Calculated properties

At the MS0 level, CaCuSiGe2 (I4mm) shows a D(E) averaged from about 0.2 eV below to about 0.2 eV above E_F of 0.207 states/eV per atom.
According to r2SCAN, HfCu3SeS3 (R3m) has a V/N of 22 Å³ per atom.
At the B3LYP+SOC level, CdO (R3m) (+1% uniaxial strain along [0001]) shows a V/N of 17 Å³ per atom. Experiment gives unstrained CdO (Fm-3m) a volume of 12.94 Å³/atom (diffraction).
According to PBEsol+DMFT, LiFe2Si (Fm-3m) has a calculated bandgap of 0.0 eV.
According to PBEsol, Cu3AsTe4 (I-42m) has a c33 of 76.48 GPa, a c44 of 26.58 GPa, a polycrystalline Poisson's ratio ν (Hill average) of 0.353, a polycrystalline longitudinal sound velocity of 3.731 km/s, an aggregate shear-wave velocity V_S of 1.778 km/s and an elastic-constant Debye temperature T_D of 201.4 K.
At the HSE06 level, D022 TaPt3 (I4/mmm) shows an elastic-constant Debye temperature T_D of 330.2 K.
At the HSE06 level, VAuAl (P63/mmc) (remark: not the ground state) shows a D(E) averaged from about 0.2 eV below to about 0.2 eV above E_F of 0.259 states/eV per atom, a spin polarization around the Fermi energy of 15.53 %, an isotropic shear modulus μ (Hill approximation) of 65.00 GPa, a polycrystalline Young's modulus (Hill) of 166.2 GPa, a c11 of 261.3 GPa and a c12 of 100.8 GPa.
At the r2SCAN level, ordered Sr0.5Ba0.5TiN2 (P4mm) shows a heat of formation of -1.6 eV/atom.
According to PBEsol, CaYGe2 (Amm2) (on the lattice of CaYSi2) has a calculated bandgap of 0.0 eV.
At the PBEsol+DMFT level, CoRu7 (Fm-3m) shows a largest long-lived d-shell local moment in the paramagnetic state of 0.256 μ_B, a max. instantaneous d moment of 1.590 μ_B and a quasiparticle mass renormalization of 1.277.
According to OFR2, InSnSb (P3m1) ([0001] axis strained uniaxially by -0.75%) has a D(E) averaged from about 0.2 eV below to about 0.2 eV above E_F of 0.396 states/eV per atom, an elastic strain energy of -0.273 meV atom⁻¹ and a uniaxial tensile stress (negative in compression) of -0.327 GPa.
According to optB88-vdW, PtAg5 (P-62m) (remark: doubtful: it includes the strain energy of another functional's geometry) has a heat of formation of 0.0 eV/atom.
According to PBEsol, TaRu2Si (P4/mmm) (with the lattice vectors of WRu2Si) has an in-plane ρλ product of 5.687 10⁻¹⁶ Ω m² and an out-of-plane (c-axis) ρλ product of 12.34 10⁻¹⁶ Ω m².
At the PBEsol level, SnCdS2 (P3m1) (with the lattice vectors of SnHgS2) shows a lowest Γ-point phonon frequency excluding acoustic modes (imaginary reported as negative) of 24.24 cm⁻¹.
According to MEAM (force field), Pt3Al (Pm-3m) (-0.75% uniaxial strain along [111]) (remark: without LO-TO splitting) has a highest Γ-point phonon frequency of 367 cm⁻¹.
According to optB88-vdW, YSeO3F (P21/m) has a calculated bandgap of 4.2 eV.
At the PET-OMAD-S (machine-learned potential) level, PbSi3C3Sn (Pm) (remark: doubtful: it relaxed to a cell whose proportions differ from the given one's by over 8%) shows a bulk elastic modulus of 114 GPa.
According to HSE06, Fe7Co (Im-3m) has a D(E) averaged from about 0.2 eV below to about 0.2 eV above E_F of 0.546 states/eV per atom, a spin polarization around the Fermi energy of -65.39 % and a largest on-site spin moment of 3.066 μ_B.
According to rev-vdW-DF2, FeCo4Ge3 (P4/mmm) has a D(E) averaged from about 0.2 eV below to about 0.2 eV above E_F of 0.946 states/eV per atom, a spin polarization around the Fermi energy of -49.58 % and a largest on-site spin moment of 2.732 μ_B.
At the optB88-vdW level, LiBa2CuO4 (P4/mmm) shows a heat of formation of -2.2 eV/atom.
According to r2SCAN, TlHF2 (R-3m) (under uniaxial strain of +1% in the [0001] direction, other dimensions fixed) has a lowest Γ-point phonon frequency excluding acoustic modes (imaginary reported as negative) of 47.05 cm⁻¹, a ⟨ε_∞⟩ of 2.362, a mean long-wavelength refractive index of 1.537 and a signed birefringence (n_ε − n_ω) of -0.021.
At the r2SCAN level, SrZnAg (P-6m2) shows a phonon-limited basal-plane resistivity at 300 K of 12.45 uOhm cm, a phonon resistivity ρ_ph parallel to c at T = 300 K of 23.07 uOhm cm, a total EPC strength λ of 0.398 and an electronic mean free path at T = 300 K of 9.559 nm.
According to MACE-MPA-0 (machine-learned potential), ordered BiSe0.5S0.5 (R3m) (remark: without LO-TO splitting) has a highest Γ-point phonon frequency of 126 cm⁻¹.
According to HSE06, SiGe (P63mc) (-0.5% biaxial strain in the (10-10) plane) has a unit-cell parameter c of 12.80 Å, a crystallographic density D_x of 3.945 g/cm³, a ⟨d_NN⟩ of 2.392 Å, a minimum distance from Ge to its nearest neighbors of 2.390 Å, a distance from Ge to its farthest first-shell neighbor of 2.411 Å and an ε_zz (z normal to the (10-10) plane) of 0.221 %.